BLYP run on La4InSbS9 (space group P41212) finished: ΔEf = -1.67 eV per atom
LAK run on half-Heusler titanium cobalt antimonide finished: calculated Eg^dir = 1.93 eV
HSE06+D3 run on thallium chromium selenide TlCr₅Se₈ (space group C2/m) (remark: D3 may have made this false) finished: calculated Eg^dir = 1.11 eV
PBE+U run on iron orthotitanate (space group Imma) finished: magnetization M = 0.00 μB/atom; vs measured: Fe2TiO4 (spinel, Fd-3m): saturation moment per atom 0.0514 μB
LDA run on rock-salt thorium monocarbide finished: unit-cell parameter a = 5.265 angstrom; vs measured: a = 5.34 Å (fcc)
PBE0 run on Na2CdGe2S6 (space group Cc) finished: atomic volume = 24.8 A^3/atom; vs measured: volume 23.99 Å³/atom (296 K, diffraction)
optB88-vdW run on Ba4Ge3S9Cl2 (space group P63) finished: ΔEf = -1.53 eV per atom
HSE06, corrected for spin-orbit coupling run on half-Heusler TiNiSn (space group F-43m) finished: calculated Eg^dir = 1.48 eV
vdW-DF2 run on barium tantalum selenide Ba₃Ta₂Se₉ (space group P2₁/c) finished: calculated Eg^dir = 1.44 eV; vs measured: band gap 1.6 eV (monoclinic Ba3TM2Se9 type, powder, 298 K, UV-vis diffuse reflectance)
r2SCANh run on europium(III) tungstate (space group C2/c) finished: atomic volume = 13.9 A^3/atom; vs measured: volume 13.89 Å³/atom (diffraction)
AM05 run on gadolinium dicarbide (space group I4/mmm) finished: unit-cell parameter a = 3.676 angstrom, lattice parameter c = 6.214 angstrom; vs measured: a = 3.71, c = 6.275 Å (CaC2 type, tetragonal)
revPBE run on kesterite copper zinc germanium sulfide (space group I4̄) finished: ΔEf = -0.41 eV per atom
LDA run on ZnB12O14(OH)10 (space group P21/c) (remark: it relaxed far from the starting structure) finished: atomic volume = 8.4 A^3/atom; vs measured: volume 8.94 Å³/atom (296 K, diffraction)
AM05 run on perovskite NaOsO₃ (remark: in its own antiferromagnetic order) finished: magnetization M = 0.00 μB/atom
r²SCAN run on copper iron sulfide (space group I4̄2d) finished: ΔEf = -0.54 eV per atom; vs measured: formation enthalpy -194.9 kJ/mol (chalcopyrite, 298 K)
SCAN run on V5Si3 (space group I4/mcm) finished: atomic volume = 12.8 A^3/atom; vs measured: volume 13.21 Å³/atom (diffraction)
revPBE+D3 run on rock-salt chromium nitride (space group Fm3̄m) (remark: the same as without the splitting, since it is a metal in revPBE+D3) finished: ω_max(Γ) with LO-TO splitting = 559 cm^-1
r2SCAN+D4 run on half-Heusler HfNiSn (space group F-43m) finished: atomic volume = 18.6 A^3/atom; vs measured: volume 18.77 Å³/atom (diffraction)
BEEF-vdW run on zinc-blende InAs (space group F-43m) (remark: without LO-TO splitting) finished: maximum zone-center phonon frequency (no LO-TO splitting) = 196 cm^-1; vs measured: highest zone-centre phonon 217.3 cm⁻¹ (zinc blende, 300 K, Raman)
G0W0@r2SCAN run on rutile-type magnesium hydride, on the r2SCAN structure finished: calculated Eg^dir = 7.25 eV
B3LYP run on cesium mercury tin selenide Cs₂HgSn₃Se₈ (space group P2₁2₁2₁), on the r2SCAN+rVV10 structure (remark: it relaxed far from the starting structure) finished: calculated Eg^dir = 2.16 eV; vs measured: band gap 1.96 eV (orthorhombic)
PBE run on chromium(II) chloride (space group Pnnm) finished: atomic volume = 25.7 A^3/atom; vs measured: volume 23.00 Å³/atom (diffraction)
r²SCAN run on LiInS2 (space group Pna21) finished: ΔEf = -1.14 eV per atom
RPA run on anti-CdCl2-type diyttrium carbide, on the r2SCAN+rVV10 structure finished: ΔEf = -0.45 eV per atom
HSE06+D3 run on manganese metasilicate clinopyroxene (remark: D3 may have made this false; near a switch in D3) finished: second-order elastic constant C33 = 142 GPa, second-order elastic constant C44 = 58.4 GPa, second-order elastic constant C66 = 58.9 GPa
PBEsol run on InSb2Se4Br (space group C2/m) finished: unit-cell parameter a = 20.761 angstrom, unit cell dimension b = 3.998 angstrom, lattice parameter c = 11.887 angstrom, angle β between lattice vectors a and c = 119.09 °; vs measured: a = 20.772, b = 4.002, c = 11.939 Å (293 K, X-ray diffraction, on the paper's own axes)
PBE+U run on EuMnO3 (space group Pnma) finished: second-order elastic constant C33 = 235 GPa, second-order elastic constant C44 = 73.5 GPa, second-order elastic constant C66 = 87.0 GPa
PBE run on zinc-blende magnesium sulfide finished: unit-cell parameter a = 5.697 angstrom; vs measured: a = 5.62 Å (zincblende)
r2SCAN+D3 run on CsCl-type CsBr (space group Pm-3m) (remark: of the electrons alone, at long wavelengths) finished: refractive index (RI) = 1.71, n_max − n_min = 0.000; vs measured: refractive index 1.662 (single crystal)
PBE+D3 run on Cu3PS4 (space group Pmn21) finished: ΔEf = -0.29 eV per atom
optB86b-vdW run on manganese bismuth telluride (space group R3̄m) finished: isotropic shear modulus = 19.1 GPa, orientation-averaged Young's modulus = 48.0 GPa, effective isotropic Poisson ratio = 0.261, second-order elastic constant C11 = 66.6 GPa, second-order elastic constant C12 = 22.3 GPa, second-order elastic constant C13 = 22.8 GPa
MS2 run on HfB2O5 (space group P21/c) finished: ΔEf = -2.88 eV per atom